| formula | space group | system | method | remark | electron affinity [eV] | expt. |
|---|---|---|---|---|---|---|
| (111) cuprite Cu2O surface | - | film 4.9 angstroms in thickness | PBE+U+D3(BJ) | - | 3.91 | Cu2O (Pn-3m): electron affinity 3.1 eV (approximate value) |
| (100) Zn5S2Se2Te surface | #44 | film 6.0 angstroms in thickness | DFT (PBE) | - | 3.24 | - |
| cadmium zinc telluride CdZnTe2 | #160 | (11-20) surface plane, film 6.8 angstroms in thickness | DFT (PBEsol) | - | 3.72 | - |
| zinc-blende GaAs | F-43m | (110) surface, 4.0 Å film | DFT (PBEsol) | - | 3.73 | electron affinity 4.07 eV (single crystal, (110) face, photoelectric threshold minus gap) |
| (11-20) CdHgSTe surface | #156 | film 4.3 angstroms in thickness | DFT-LDA | - | 3.91 | - |
| indium gallium selenide In5GaSe6 | - | neutral antisite Ga on the Se sublattice (Ga_Se) (site 5 of 6) in a sheet, 36-atom supercell | r2SCAN meta-GGA | doubtful | 5.08 | - |
| (11-20) MgGeN2 surface | #156 | film 6.4 angstroms in thickness | r2SCAN meta-GGA | - | 3.75 | - |
| (010) Ge2SeTe surface | #8 | film 10.1 angstroms in thickness | HSE06@PBE | - | 3.96 | - |
| cesium sulfide Cs2S3 | #36 | (100) surface plane, film 15.1 angstroms in thickness | r2SCAN meta-GGA | - | 2.52 | - |
| hafnium titanium oxide HfTiO4 | #119 | (100) surface plane, film 7.8 angstroms in thickness | PW91 | - | 3.88 | - |
| (001) Na3PS4 surface | #217 | film 17.3 angstroms in thickness | DFT (PBEsol) | - | 3.39 | - |
| WSSe | #164 | 2D form, 4L | PBE0@PBE | - | 2.97 | - |
| lithium chloride LiCl | - | thin (10-10)-oriented layer, around 14 Å in thickness | DFT (PBEsol) | - | 1.82 | - |
| half-Heusler LiCdAs | F-43m | (110) surface, 11.2 Å film | HSE06 hybrid DFT | - | 3.57 | - |
| (110) chalcopyrite CuGaTe2 surface | - | film 4.3 angstroms in thickness | r2SCAN meta-GGA | - | 3.76 | - |
| tin platinum sulfide SnPtS4 | #12 | 2D form, 2L | DFT-LDA | - | 5.30 | - |
| 3R-WS2 | - | 2D form, 2L | DFT-LDA | doubtful | 4.13 | - |
| wurtzite InN | P63mc | (11-20) surface, 5.4 Å film | r2SCAN meta-GGA | - | 4.75 | InN (P63mc): electron affinity 5.8 eV |
| (11-20) Ga3P2As surface | #156 | film 3.9 angstroms in thickness | DFT (PBE) | - | 3.65 | - |
| (110) zinc-blende GaP surface | - | film 15.6 angstroms in thickness | revPBE | - | 4.02 | electron affinity 3.74 eV ((110) face, photoemission ionisation energy less the band gap) |
| 3C-SiC | F-43m | (110) surface, 15.5 Å film, hydrogen-capped | DFT (PBEsol) | - | 3.47 | - |
| HfO2 | P42/nmc | (100) surface, 9.0 Å film | r2SCAN meta-GGA | - | 1.69 | HfO2 (phase not stated): electron affinity 2.5 eV |
| indium selenide InSe | - | 2D form | DFT (PBE) | - | 4.06 | - |
| (11-20) In2AlSb2As surface | #156 | film 8.9 angstroms in thickness | DFT (PBE) | - | 3.73 | - |
| lanthanum yttrium scandium oxide LaYSc2O6 | #8 | (010) surface plane, film 3.5 angstroms in thickness | DFT (PBEsol) | - | 2.32 | - |
| Si3H | - | 2D form | RPBE | - | 3.67 | - |
| (001) Cd2P3I surface | #15 | film 11.1 angstroms in thickness | DFT (PBE) | - | 4.83 | - |
| molybdomenite (PbSeO3) | - | (001) surface plane, film 19.2 angstroms in thickness | DFT (PBE) | doubtful: the cells may differ in a second way, such as a distortion that only some of them made, so their differences needn't come from the stated change | 2.58 | - |
| CdTeMoO6 | P-421m | sheet, 1 layer | DFT (PBE) | - | 4.79 | - |
| rubidium oxide RbO | #71 | (100) surface plane, film 12.5 angstroms in thickness | DFT (PBE) | - | 1.04 | - |
| SrLaGaO4 | I4mm | (100) surface, 7.7 Å film | DFT (PBEsol) | - | 1.81 | - |
| gallium aluminum oxide GaAlO3 | #148 | (10-11) surface plane, film 16.1 angstroms in thickness | HSE06@PBE | - | 3.84 | - |